First-principles data

zinc blende ZnO with Mg on 66.7% of the cation sites (stress-free, one quasi-random Mg32Zn16O48 cell) was studied in r2SCAN+rVV10, where its volume per cation equals 23.49 Å³. The etch step *Hf + *OH + HI(g) → *Hf-I + H2O(g) (HI turning OH into H2O) on hydroxylated monoclinic HfO2(001) with a bridging OH coverage of 7.6 per nm² (lateral cell area of 1.06 nm²) was studied in RPBE//r2SCAN+rVV10 (remark: not checked against measurements; a barrierless path may exist), where its activation energy Ea, referenced to the adsorbed state equals 0.05 eV, its energy of the transition state relative to the isolated reactants equals 0.21 eV, its reverse barrier height referenced to the adsorbed products equals 0.48 eV and its overall barrier including desorption (largest rise from any state to a later one) equals 0.31 eV. Within DFT (r2SCAN), the hcp-Ru(0001)/CsCl-type-IrAl(110) interface (bottom → top, 10:5 surface cells, ε_max = 2.4%, close-packed rows ∥) (remark: an idealized interface) is found to have a Q_Bader/A of the lower Ru of -2.5 e/nm² and a Bader net charge per unit area, upper IrAl of 2.5 e/nm². Within r2SCAN-D4//ωB97X-D3(BJ), the gas-phase dissociative ionization e⁻ + S2F2 → SSF + F⁺ + 2 e⁻ (parent molecule: disulfur difluoride) (remark: not checked against measurements) is found to have a thermochemical onset at 0 K of 20.67 eV. the reaction Al(CH3)3Br* + TaBr4* → Al(CH3)2Br* + Ta(CH3)Br4* on the Al-terminated Al3Ta(110) surface was studied in harmonic transition-state theory on optB88-vdW//rev-vdW-DF2 (remark: the same calculation in rev-vdW-DF2 missed its lab check on barriers; only an estimate, as no saddle converged; further bonds break past the saddle), where its log10 of the forward rate constant in s⁻¹ at 200 °C, per site at unit coverages equals -6.2, its log10 of the forward rate constant in s⁻¹ at 300 °C, per site at unit coverages equals -3.0, its log10 of the forward rate constant in s⁻¹ at 400 °C, per site at unit coverages equals -0.7 and its log10 kb (s⁻¹ per site, unit coverages) at 300 °C equals 2.3. the reaction Ru(tmm)* → Ru(CH2C(CH)CH2)* + H* on Ru(10-11) (tmm: trimethylenemethane) was studied in RPBE//rev-vdW-DF2 (remark: this method puts whole depositions too far uphill), where its energy change of the surface reaction, each species adsorbed on its own equals -0.13 eV. Within RPBE, Zr at the fcc Cu Σ13 (320)[001] symmetric tilt boundary (area per solute atom of 0.69 nm²) (remark: the same calculation in r2SCAN missed its lab check) is found to have a segregation energy at the preferred site with respect to the substitutional position in bulk Cu (negative = exothermic) of -1.04 eV. SiHCl3 adsorbed on the Si/Ti termination of Ti5Si3(0001) was studied in rev-vdW-DF2 (remark: this method missed its lab check; the program warned about an electronic state), where its adsorption energy (negative values indicate binding) equals -2.62 eV and its formation energy w.r.t. HCl(g) + SiH4(g) + H2(g) equals -5.04 eV. the ionizing electron–SiH3(NiPr2) collision in the gas phase that yields the SiH3 cation, a neutral NiPr2 fragment and 2 free electrons was studied in ωB97M-V//ωB97X-D3(BJ) (remark: not checked against measurements), where its thermochemical onset at 0 K equals 11.76 eV. An O atom (in C2HF3O2; bonded to H and C) of reacted CF3COOH (turned into C3H4F3O2 (with CH3 from the slab, on Si)) on α-cristobalite SiO2(101) with 2.4 OSiMe3 and 2.4 OH per nm² (coverage 0.61 per nm²) was studied in HSE06 ΔSCF on r2SCAN+rVV10 geometries (remark: its lab check passed, but had no case like this; one of several forms of this termination; other products may be lower), where its binding energy Eb of the oxygen 1s level with respect to the vacuum level of the surface without adsorbates (calibrated to one measured line) equals 538.43 eV and its XPS chemical shift of O 1s from the substrate component equals 1.20 eV. an O vacancy with added 2 F near the interface of amorphous Al2O3 on amorphous InGaZnO4 (6.6 Å into the amorphous InGaZnO4 from interface 2) was studied in HISS (remark: one site in one model; a lower structure may be missing; not checked against measurements), where its reaction energy of passivation with F2 as the atomic reservoir, EF at midgap of amorphous InGaZnO4 (negative if exothermic) equals -5.31 eV and its passivation reaction energy using 2 HF as the source and giving off H2 (negative for exothermic), with EF at mid-gap of amorphous InGaZnO4 equals 0.77 eV. the polar o-phase of ZrO2 (Pca2₁) ((001) layer, -3% biaxial strain, lowest polarization-inversion path found with no constraint on the path, 32 formula units) was studied in r2SCAN+rVV10, where its volume per cation site at the transition state equals 32.58 Å³ and its theoretical band gap (at the transition state) equals 4.25 eV. Within r2SCAN+rVV10, the reaction MoCl5 → MoCl4* + Cl* at a full inhibitor layer of acetic acid (bound by AcOH → C2H3O2* + ½ H2; 7.4 per nm²) on clean tungsten (110) surface (lateral cell area: 1.48 nm²) (remark: not checked against measurements; from a constrained structure, not a true saddle; the adsorbed precursor is ionized, so this holds only at about one per cell; the inhibitors move aside, over an unknown barrier) is found to have an activation energy Ea referenced to the adsorbed state of 3.85 eV. Within LAK, Mo2RuB2 [Pnnm] (r2SCAN structure, axes c < a < b) is found to have a ⟨vF⟩ of 3.25 ×10⁵ m/s. Si/C co-substituted wurtzite AlN (2.08% of cation sites Si, 2.08% of anion sites C) (0 GPa, Al47SiCN47 quasirandom supercell, single configuration) was studied in DFT-PBEsol, where its ε⊥(0) relative to c at fixed strain equals 8.34 and its ε∥(0) for E ∥ c at fixed strain equals 9.93. Within HSE06 on r2SCAN geometries, a Ga atom (bonded to 4 O; 3.24 Å from the defect) at an O vacancy (charge +2; the missing O was bonded to 1 In, 1 Ga and 2 Zn; nearest metals Zn at 2.3 Å, Zn at 2.3 Å, Ga at 2.9 Å, Ga at 3.2 Å and In at 3.7 Å) in amorphous In-Ga-Zn oxide (In:Ga:Zn = 4:2:3) (remark: such values missed their lab check; a learned potential made the glass; includes a lasting rearrangement of the glass) is found to have a ⁷¹Ga quadrupolar coupling constant C_Q of 24.4 MHz. The band of the skeletal bend at Al bonded to six O (mixed with the Hf-O stretch of O bonded to two Al and Hf; Al-O stretch of O bonded to two Al and Hf; one mode per cell) at the reacting site after the step O-H* + HfCl4 → O-HfCl3* + HCl on hydroxylated α-Al2O3(0001) surface with 15.3 bridging OH groups per nm² (lateral cell size 1.4 nm²) was studied in r2SCAN+rVV10 (remark: not checked against measurements; the product may have lower forms), where its IR intensity per cell from the dynamic dipole normal to the surface equals 120 km/mol. missing oxygen atom in amorphous In-Ga-Zn oxide with In, Ga and Zn in the atomic ratio 3:1:1 (Δμ = 0 relative to ½O2, EF = CBM, sample 2 with 168 atoms) was studied in hybrid DFT (HSE06) (remark: a learned potential made the glass; not checked against measurements), where its formation energy of the most favorable site in the +2 charge state equals 0.89 eV and its formation energy of the most favorable site in the 0 charge state equals 2.59 eV. Within rev-vdW-DF2//r2SCAN+rVV10, the etch step (*Si)3SiF + F(g) → (*Si)2SiF2 + *Si• (F• breaking the Si-Si back bond) on Si(111), with one H on each top Si atom (1.15 nm² cell) (remark: r2SCAN+rVV10 missed its lab check on barriers; a barrierless path may exist; its electronic state is in doubt; semilocal DFT tends to lower or remove radicals' barriers; the etchant has already bound at the start; the saddle covers only part of the step; the saddle may be that of another motion) is found to have an Ea,reverse relative to an intermediate of 0.71 eV. Within transition-state theory on r2SCAN+rVV10 (no better than guessing on published processes), the initial uptake of tetrakis(ethylmethylamido)hafnium after the inhibitor butylphosphonic acid (100 Pa; a layer with a one-molecule gap in each cell wherever it stays) on bare Cu(111) vs. a-SiO2 (4.1 OH/nm²) (precursor pressure of 10 Pa) (remark: this method missed its lab check on sticking probabilities; first steps on ideal surfaces, not a film's selectivity; one patch of a glass that a learned potential made; the limits are for a further step that takes 1 s or no time; the slab has a lower form; this approach missed its lab check on selectivity; uptake on Cu(111) is rough; uptake on SiO2 may be too high) is found to have a lower bound on log10(r_uptake on Cu(111) / r_uptake on SiO2) at 150 °C of -51.1, a lower bound on log10(r_uptake on Cu(111) / r_uptake on SiO2) at 250 °C of -43.1, a lower bound on log10(r_uptake on Cu(111) / r_uptake on SiO2) at 350 °C of -37.7, an upper limit of the common logarithm of the uptake rate on Cu(111) divided by that on SiO2, 150 °C of -20.5, an upper limit of the common logarithm of the uptake rate on Cu(111) divided by that on SiO2, 250 °C of -18.5 and an upper limit of the common logarithm of the uptake rate on Cu(111) divided by that on SiO2, 350 °C of -17.0. Within DFT (r2SCAN), an In atom (bonded to 5 O; 2.67 Å from the defect) at interstitial H (charge -1; as a hydroxyl; nearest metals In at 2.5 Å, In at 2.7 Å, Zn at 2.8 Å, In at 2.8 Å and In at 3.1 Å) in amorphous InGaZnO4 of low density (5.24 g/cm³) (remark: not checked against measurements; a learned potential made the glass; metals trap two of the electrons, and in HSE06 such forms are almost never as stable as charge +1; includes a lasting rearrangement of the glass; without the cell's charged background, about 0.2 eV higher per unit of positive charge; with the core hole its sign may differ) is found to have an initial-state chemical shift of the In 1s binding energy from its mean in the defect-free film of 0.29 eV and a change in the atom's initial-state In 1s binding energy on introducing the defect of 0.24 eV. The Bi_Si defect in β-silicon nitride (μ_tot(q = 0) = 1 μB, μ_tot(q = -1) = 0 μB, q = 0 in a metastable atomic configuration) was studied in hybrid DFT (HSE06) (remark: it has rearranged away from the named sites; one charge is never the lowest (negative U); from an extrapolated curve; such barriers missed their lab check, and real ones can be far lower), where its classical hole capture barrier at charge -1 from the configuration coordinate diagram equals 0.28 eV. Within DD-PBE0, oxygen vacancy in amorphous mixed Ga–Zn oxide, metal ratio Ga:Zn = 1:5 (structure 7, 150 atoms per cell) (remark: a learned potential made the glass; not checked against measurements; corrected for the glass's own relaxation) is found to have a (+2/0) charge transition level below the conduction band minimum, between the most stable site of each charge state of 0.31 eV. zinc-blende BP [F-43m] was studied in PBEsol (partly with r2SCAN force constants) + Boltzmann transport (3- and 4-phonon and isotope scattering) (remark: only informally compared with measurements), where its κph at T = 200 K equals 974 W m-1 K-1, its κph at T = 300 K equals 496 W m-1 K-1, its κph at T = 400 K equals 328 W m-1 K-1 and its κph at T = 600 K equals 195 W m-1 K-1. Measurements on it find a thermal conductivity of 350 W/(m K) (300 K). An H atom (neighbours Ga at 1.58 Å (which has 3 O); nearest O at 2.79 and 2.94 Å) at an O vacancy holding one H (charge 0; as H on metal; the missing O was bonded to 3 Ga; nearest metals Ga at 1.9 Å, Ga at 2.0 Å, Ga at 2.4 Å, Ga at 3.4 Å and Ga at 3.6 Å) in amorphous Ga2O3 was studied in LAK on r2SCAN geometries (remark: not checked against measurements; a learned potential made the glass; it may ionize in a larger cell; this form is never the stable one in HSE06), where its Fermi contact term of the ¹H hyperfine interaction equals -59.1 MHz, its smallest-magnitude principal value of the ¹H hyperfine tensor equals -30.5 MHz, its principal ¹H hyperfine coupling constant of intermediate magnitude equals -73.1 MHz and its principal ¹H hyperfine coupling constant of greatest magnitude equals -73.8 MHz. Within LAK + Boltzmann transport with a constant mean free path, hafnium vanadium hydride (HfV2H4) [I41/a] (cell and coordinates from the r²SCAN meta-GGA) (remark: the same calculation in r2SCAN missed its lab check) is found to have an ordinary RH at 295 K (H ∥ a, low-field limit, negative if electron-like) of 0.752 ×10⁻¹⁰ m³/C, a 295 K low-field ordinary Hall coefficient (B along c, electrons negative, holes positive) of -3.68 ×10⁻¹⁰ m³/C and a direction-averaged ordinary low-field Hall coefficient RH at 295 K (negative for electrons) of -0.725 ×10⁻¹⁰ m³/C. the precursor complex for gas-phase formation of MoO(NH2)(OH)I2 by addition of MoO2I2 and NH3 (2S+1 = 1) was studied in ωB97X-D3(BJ), where its r(H–N) of the scissile bond equals 1.02 angstrom, its MBO(H–N) for the bond broken during the reaction equals 0.96, its distance between the Mo and N atoms that become bonded in the reaction equals 2.39 angstrom, its Mayer bond order of the Mo–N bond formed in the reaction equals 0.36, its distance between the H and O atoms that become bonded in the reaction equals 3.06 angstrom and its Mayer bond order of the H–O bond formed in the reaction equals 0.00. Within RPBE, a single Ru adatom on Co(0001) with Bi in a quarter of its top layer (remark: not checked against measurements; the adatom is metastable, as it's lower once it enters or rearranges the surface; the added element's arrangement is assumed) is found to have an activation energy for adatom hopping along the easiest direction of 0.547 eV and an Ea for exchange with a surface atom of 0.460 eV. Within ωB97M-V//ωB97X-D3(BJ), gaseous GeMe3(acac) (name: (acetylacetonato)trimethylgermane) (remark: not checked against measurements; the ion is at best metastable) is found to have an EA_adiab of -0.02 eV and an anion vertical detachment energy of 0.56 eV. Within ωB97M-V//ωB97X-D3(BJ), gaseous RhH(PF3)3 (name: hydridotris(trifluorophosphine)rhodium) is found to have a cation energy change on optimisation from the neutral molecule's geometry of -0.56 eV and an E(anion, optimized) − E(anion, neutral geometry) of -0.88 eV. the manganese–tellurium neutral-atom pair in isolation (zero of energy at infinitely separated atoms, lowest electronic state obtained) was studied in scalar-relativistic LDA (remark: not checked against measurements), where its pair potential V(r) at r = 2.2 Å equals -3.469 eV. Within B2GP-PLYP-D3(BJ)//ωB97X-D3(BJ), gaseous ZnCl(O2CH) (name: chloro(formato)zinc) (remark: not checked against measurements) is found to have an IE_v of 11.43 eV, an adiabatic IE with rearrangement upon ionization of 10.81 eV, an EA_adiab of 0.96 eV and an anion vertical detachment energy of 2.24 eV.